Computed values

## Ba₃SiAlSn₂ (space group Imm2)
PET-MAD-S 1.6 (machine-learned potential) results
minimum optical phonon frequency ω_min at the Γ point (imaginary modes negative): 48.15 cm^-1

## fct CoPt, under +1.12% shear between [100] and [001]
LDA results
magnetization M: 1.02 μ_B/atom
measured: unstrained CoPt (P4/mmm): net moment = 1.2 μB/atom